NiRh2Se4 (C2/m): theory against experiment

### Volume
| source | value | notes |
|---|---|---|
| experiment | 17.74 Å³/atom | diffraction |
| experiment | 17.75 Å³/atom | diffraction |
| DFT (r2SCAN) | 18.4 Å³/atom | calculated |
| r2SCAN+rVV10 | 18.03 Å³/atom | calculated |